DFT results

| Formula | Space group | Case | Theory | Result | measured |
|---|---|---|---|---|---|
| tetragonal Cl2 Mg1 O8 | I-4m2, no. 119 | - | r²SCAN+rVV10 | V/N 11 Å^3/atom | Cl2 Mg1 O8 (P21/c): volume = 12.82 Å³/atom (296 K, diffraction) |
| orthorhombic Mo1 Ni1 P1 | Pnma, no. 62 | - | DFT-r2SCAN | bulk modulus 252 GPa | - |
| orthorhombic Dy2 S2 Se1 | Immm, no. 71 | - | r²SCAN+rVV10 | formation enthalpy -2.3 eV atom⁻¹ | - |
| monoclinic Br2 Cu1 | P2<sub>1</sub>/c, no. 14 | - | r²SCAN+rVV10 | calculated smallest direct gap 0.65 eV | - |
| Gd2SbO4Cl | I4/mmm | - | r²SCAN+rVV10 | ρ<sub>calc</sub> 6.82 g cm⁻³; energy relative to the most stable decomposition products 63 meV/atom; atomisation energy per atom 5.94 eV atom⁻¹ | - |
| tetragonal Ca2 Fe2 O5 | I-42m, no. 121 | - | a study of an altermagnet's splitting in HSE06 (with r²SCAN+U+rVV10's k-mesh correction) | mean AM spin splitting at the HSE06 level 0.130 eV | - |
| trigonal Cl6 Cr1 Ru1 | P-31m, no. 162 | double counting: following, kelvin: 600 | PBEsol+DMFT at 600 K, paramagnetic | DMFT band gap in the paramagnetic phase 0.5 eV; largest dynamically screened local magnetic moment along a single axis in the paramagnetic phase (DMFT) 3.0 μ_B; largest equal-time local moment along one axis in DMFT 3.20 μ_B | - |
| Rb2Ni3Se4 | Fmmm | - | r²SCAN+rVV10 | ρ<sub>calc</sub> 5.10 g cm⁻³; atomisation energy per atom 3.77 eV atom⁻¹ | - |
| tetragonal Ca1 O4 S1 | P4<sub>2</sub>nm, no. 102 | - | DFT-r2SCAN | formation enthalpy -2.2 eV atom⁻¹ | Ca1 O4 S1 (anhydrite, Cmcm): formation enthalpy = -1434.5 kJ/mol (298 K) |
| ZnV2O6 | P-1 | - | DFT-r2SCAN | V/N 24 Å^3/atom | ZnV2O6 (C2): volume = 11.07 Å³/atom (diffraction) |
| tetragonal Cr2 F6 Li1 | P4<sub>2</sub>/mnm, no. 136 | - | DFT-r2SCAN | ρ<sub>calc</sub> 3.69 g cm⁻³; energy relative to the most stable decomposition products 24 meV/atom; atomisation energy per atom 4.53 eV atom⁻¹ | - |
| Hg3SnSe2F6 | P-3m1 | - | r²SCAN+rVV10 | calculated bandgap 2.8 eV | - |
| perovskite-type CdVO<sub>3</sub> | - | double counting: following, kelvin: 600 | PBEsol+DMFT at 600 K, paramagnetic | DMFT-calculated electronic gap of the paramagnet 0.0 eV; m*/m<sub>DFT</sub> from DMFT 2.1; DMFT-calculated electronic heat capacity coefficient per f.u. 15.8 mJ/(mol K²); largest dynamically screened local magnetic moment along a single axis in the paramagnetic phase (DMFT) 0.6 μ_B; largest equal-time local moment along one axis in DMFT 1.58 μ_B | - |
| tetragonal H4 Ir1 Na3 | I4/mmm, no. 139 | - | DFT-r2SCAN | V/N 12 Å^3/atom | - |
| tetragonal Ba1 Mg2 Rh2 | I4/mmm, no. 139 | - | DFT-r2SCAN | net spin moment 0.0 μ_B/atom | - |
| orthorhombic Cr2 H6 Ti1 | Immm, no. 71 | non-spin-polarized | DFT-r2SCAN | ρ<sub>calc</sub> 4.81 g cm⁻³; atomisation energy per atom 2.92 eV atom⁻¹; density of states at the Fermi level 0.65 per eV per atom | - |